1. tungsten dinitride [P-6m2, no. 187]: DFT-PBEsol static relative permittivity 14
2. Cs2Ni3Se4 [Fmmm, no. 69]: DFT-PBEsol lowest zone-centre optic mode frequency (negative when imaginary) 49.55 cm^-1
3. HfSe8Sn2Zr [I-4m2, no. 119]: DFT-r2SCAN density 5.710 g cm⁻³, mean nearest-neighbour (NN) spacing 2.567 Å, lattice constant a 8.809 Å, unit-cell parameter c 8.537 Å, ⟨d⟩ from the Se site to its 4 NNs 2.743 Å
4. Hg4Se4TeZn [I-4m2, no. 119]: MACE-MPA-0 (machine-learned potential) bulk modulus K 41 GPa
5. Cu2PtTi [P4/mmm, no. 123]: DFT-r2SCAN density of states within about 0.2 eV of the Fermi energy 1.240 states/eV per atom, average electron speed at the Fermi level 2.525 10⁵ m/s
6. AlGa2La3Mg3Si3 [C2, no. 5]: DFT-r2SCAN formation energy per atom -0.4 eV atom⁻¹
7. Ag2CuFe [P4/mmm, no. 123]: PET-OMat-S (machine-learned potential) lowest zone-centre optic mode frequency (negative when imaginary) 82.02 cm^-1
8. C3Ta2V4 [P3m1, no. 156]: r2SCAN+SOC density of states within about 0.2 eV of the Fermi energy 0.346 states/eV per atom
9. O4SnZr [Cmmm, no. 65], pressure: 4 GPa: QSGW calculated minimum direct band gap 5.307 eV
10. BiNbTi2 [P4/mmm, no. 123]: HSE12s C13 81.25 GPa, C33 267.1 GPa, C44 64.79 GPa, Voigt-Reuss-Hill Poisson ratio ν_VRH 0.284, polycrystalline longitudinal sound velocity 5.065 km/s, aggregate shear-wave velocity V_S 2.780 km/s
11. rock-salt niobium carbide: r2SCAN+rVV10 cell volume per atom 11 Å^3/atom [measured: volume 11.16 Å³/atom (diffraction)]
12. Cu3Ta [Pm-3m, no. 221], in the TaCo3 lattice: DFT-PBEsol lowest zone-centre optic mode frequency (negative when imaginary) 141.7 cm^-1
13. Cu4GaMgZn2 [P4/mmm, no. 123]: MACE-MPA-0 (machine-learned potential) C44 68.46 GPa, Voigt-Reuss-Hill Poisson ratio ν_VRH 0.375, polycrystalline longitudinal sound velocity 4.216 km/s, aggregate shear-wave velocity V_S 1.887 km/s, Debye temperature (elastic) 265.2 K
14. lithium antimonide [Pm-3n, no. 223]: DFT-HSE06 calculated minimum direct band gap 0.915 eV [measured: Li3Sb (Fm-3m): smallest direct gap 3.1 eV (film, optical)]
15. SrHfAs2O8 [P-3m1]: DD-r2SCANH calculated band gap E_g 7.6 eV
16. InO7TaY2 [Ama2, no. 40]: DFT (LDA) (remark: doubtful: it includes the strain energy of another functional's geometry) formation energy per atom -3.3 eV atom⁻¹
17. NV2Zr [P4/nmm, no. 129]: PET-MAD-S 1.6 (machine-learned potential) (remark: without LO-TO splitting) highest optical phonon frequency at Γ 547 cm^-1
18. MgSe3Zn2 [Cmc21, no. 36]: r2SCAN-L orientationally averaged effective hole mass (harmonic average) 0.414 m₀
19. ordered Al0.75In0.25Sb [P-43m, no. 215]: DFT-r2SCAN highest Γ-point phonon frequency of the simulation cell 324.4 cm^-1, formation energy referenced to the F-43m phases of InSb and AlSb 7.249 meV atom⁻¹
20. Ge5SSe3Te [I4mm, no. 107]: DFT-PBEsol cell volume per atom 22 Å^3/atom
21. Se4Te2Ti3 [P3m1, no. 156]: r2SCAN+D3(BJ) cell volume per atom 24 Å^3/atom
22. T′-phase lanthanum cuprate, +2% (001) biaxial strain, out-of-plane dimension fixed: DFT-r2SCAN mean nearest-neighbour (NN) spacing 2.243 Å, shortest Cu–neighbor distance in the first coordination shell 2.036 Å, maximum distance from Cu to its first-shell neighbors 2.036 Å
23. LiO6RbTa2 [Pmm2, no. 25]: DFT-PBEsol Debye temperature (elastic) 507.4 K
24. Co2MnPd [P4mm, no. 99]: AM05+SOC magnetic moment per atom 1.8 Bohr magnetons per atom
25. CNNb2Ta2 [P3m1, no. 156], biaxial ε_∥ = +1%, (0001) plane: PET-MAD-S 1.6 (machine-learned potential) (remark: without LO-TO splitting) highest optical phonon frequency at Γ 599 cm^-1
26. CaRu2S6 [P-31m, no. 162]: DFT-PBEsol density 4.529 g cm⁻³, mean nearest-neighbour (NN) spacing 2.370 Å, lattice constant a 6.422 Å, unit-cell parameter c 4.461 Å, average nearest-neighbor distance around S (CN = 2) 2.334 Å
27. Nb4Pt [Fmmm]: DFT-r2SCAN (remark: without LO-TO splitting) highest optical phonon frequency at Γ 207 cm^-1
28. ordered CdSe0.2Te0.8 [R3m, no. 160], biaxial ε_∥ = -3%, (0001) plane: DFT-HSE06 calculated band gap E_g 1.2 eV [measured: unstrained CdSe0.2Te0.8 (alloy, F-43m): band gap 1.43 eV (photoluminescence)]
29. InPdRhZn [F-43m, no. 216]: DFT-r2SCAN formation energy per atom -0.5 eV atom⁻¹
30. Mg2HgO3 [P42/mmc]: DFT-HSE06 calculated band gap E_g 1.9 eV
31. CdHg2ZnS4 [Cm], -1.5% uniaxial strain along [100]: DFT-r2SCAN lowest zone-centre optic mode frequency (negative when imaginary) 18.85 cm^-1
32. AuRbSe [Cmcm, no. 63]: DFT-PBEsol highest Γ-point phonon frequency of the simulation cell 234.7 cm^-1